DFT results

Ag2ZnGa2S5 (Cm) was studied in PBEsol, where its mean atomic volume equals 20.6 Å³ per atom.
Within PET-OMat-S+D3(BJ) (machine-learned potential), HgS7Zn6 (R3m, No. 160) is found to have a mean atomic volume of 20.3 Å³ per atom.
Within SOGGA11, Ca2NdO6Ru (Fm-3m, No. 225) (remark: doubtful) is found to have a mean atomic volume of 13.7 Å³ per atom.
Y3Tl (Pm-3m) (-0.75% biaxial strain in the (111) plane) was studied in LDA, where its mean atomic volume equals 25.8 Å³ per atom.
Bi3La6PSe2 (C2/m, No. 12) was studied in PBEsol, where its mean atomic volume equals 31.0 Å³ per atom.
AuZn3Zr2 (R-3m, No. 166) was studied in r²SCAN, where its mean atomic volume equals 17.1 Å³ per atom.
Within PBEsol, Co21NiPt2 (Immm, No. 71) is found to have a mean atomic volume of 10.9 Å³ per atom.
Within r²SCAN, LaCoIn5 (P4/mmm) is found to have a mean atomic volume of 23.5 Å³ per atom.
In experiments on unstrained Ta (Im-3m), the volume is 18.01 Å³/atom (diffraction). Within EAM (force field), bcc tantalum (-0.5% biaxial strain in the (111) plane) is found to have a mean atomic volume of 17.9 Å³ per atom.
Experiment gives unstrained CuNi2Sn (Fm-3m) a volume of 13.05 Å³/atom (diffraction). Within r²SCAN, CuNi2Sn (Fm-3m, No. 225) (+1.5% uniaxial strain along [001]) is found to have a mean atomic volume of 13.0 Å³ per atom.
CuGa4MnSe8 (R3m, No. 160) (+3% biaxial strain in the (0001) plane) was studied in HSE06, where its mean atomic volume equals 22.6 Å³ per atom.
As measured, ZrO (Fm-3m) at ambient pressure has a volume of 12.33 Å³/atom (diffraction). hexagonal zirconium monoxide (at 10 GPa) was studied in mBEEF, where its mean atomic volume equals 12.3 Å³ per atom.